DFT results

formula  space group  case  expt.  method  remark  result
tetragonal molybdenum monoarsenide  I4_1md  on the lattice of TaAs  -  DFT-PBEsol  -  lowest optical phonon at the zone centre (negative if imaginary) 113.5 cm⁻¹
cubic CoLa2O6Ti  Fm-3m  at 8 GPa  CoLa2O6Ti (P21/c) at ambient pressure: ordered moment = 2.88 μB (for Co, 1.5 K, neutron powder diffraction)  DFT (r2SCAN)  doubtful: the run may have ended in a false, metastable or unconverged electronic or spin state  density of states within about 0.2 eV of the Fermi level 0.446 states/eV per atom; spin polarisation near the Fermi level -99.91 %; largest spin moment on one atom 2.648 μB
tetragonal CaO6SrZr2  P4/mmm  -  -  DFT-PBE  without LO-TO splitting  highest zone-center phonon frequency 775 cm-1
ferroelectric LN  R3c  +0.8% uniaxial strain along [11-20]  unstrained LiNbO3 (R-3): highest zone-centre phonon = 738 cm⁻¹ (powder, Raman scattering)  DFT-PBE  without LO-TO splitting  highest zone-center phonon frequency 857 cm-1
rhombohedral elemental antimony  R-3  -  Sb (R-3m): volume = 30.21 Å³/atom (299 K, diffraction)  DFT (r2SCAN)  -  volume 31.9 Å³/atom
cubic AgW  Pm-3m  at 8 GPa  -  EAM (force field)  without LO-TO splitting  highest zone-center phonon frequency 203 cm-1
tetragonal GeHfO8Si2  I-4m2  -  -  MACE-MPA-0 (machine-learned potential)  -  volume 10.3 Å³/atom
B2 AuMn  Pm-3m  +3% biaxial strain in the (111) plane, other dimensions held  unstrained AuMn (CsCl type, tetragonally distorted at room temperature, P4/mmm): ordered moment = 4.6 μB (for Mn, extrapolated to 0 K)  DFT-PBE  -  density of states within about 0.4 eV of the Fermi level 0.588 states/eV per atom; largest spin moment on one atom 3.889 μB; energy relative to the unstrained cell 23.39 meV/atom; mean in-plane stress, positive in tension 6.990 GPa
cubic double perovskite AgCs2I6In  -  -  -  PET-MAD-S 1.6+D3(BJ) (machine-learned potential)  -  volume 40.7 Å³/atom
trigonal tellurium  -  -  volume = 33.99 Å³/atom (diffraction)  PBEsol+D3(BJ)  -  volume 29.9 Å³/atom
cubic MnPtSb  F-43m  -  ordered moment = 4.02 μB (for Mn, the spin part alone, by x-ray magnetic circular dichroism)  DFT (r2SCAN)  -  density of states within about 0.2 eV of the Fermi level 0.301 states/eV per atom; mean Fermi velocity 8.150 10⁵ m/s; spin polarisation near the Fermi level 41.96 %; largest spin moment on one atom 4.118 μB
orthorhombic nickel monosilicide  Pmmn  -  NiSi (Pnma): volume = 12.09 Å³/atom (diffraction)  DFT (LDA)  -  volume 11.0 Å³/atom
rhombohedral AlInO3  R-3c  on the lattice of YAlO3  -  DFT-PBE  -  lowest optical phonon at the zone centre (negative if imaginary) -126.8 cm⁻¹
rhombohedral HfLi8O6  R-3  +3% uniaxial strain along [0001]  -  HSE06@PBE  -  calculated smallest direct gap 7.012 eV
rhombohedral ordered In1.5Ga0.5Se3  R3  -  -  DFT-PBE  -  volume 25.5 Å³/atom
tetragonal Al6BiSb5  P-4m2  -  -  PET-OMAD-S (machine-learned potential)  -  shear modulus (Hill average) 28.28 GPa; Young's modulus (Hill average) 71.18 GPa; elastic constant C11 92.09 GPa; elastic constant C12 19.08 GPa; elastic constant C13 36.35 GPa; elastic constant C33 74.53 GPa
Bi2S2ICl  Pmn21  -  -  PBE+D3(BJ)  -  hole mass (harmonic mean over directions) 0.853 m_e
LiSb  P4/mmm  -  -  PET-MAD-S 1.6 (machine-learned potential)  -  volume 21.6 Å³/atom
Sn5O6  P21/c  +3.6% uniaxial strain along [001], other dimensions held  -  rev-vdW-DF2  doubtful  hole mass (harmonic mean over directions) 0.848 m_e
tetragonal ordered Sc0.75Ga0.25N  I4/mmm  -  -  DFT-PBE  -  volume 11.1 Å³/atom
Sb2TeSe  P3m1  -  -  rVV10  -  volume 31.4 Å³/atom
trigonal AlAsGa2P2  P3m1  at 4 GPa  -  SCAN  -  volume 20.4 Å³/atom
VNbO4  I-4m2  -  -  SCAN  doubtful: it includes the strain energy of another functional's geometry  energy relative to the Pc structure 37.48 meV/atom
calcite-type gallium orthoborate  -  -  -  DFT-PBE  -  formation energy -2.10 eV/atom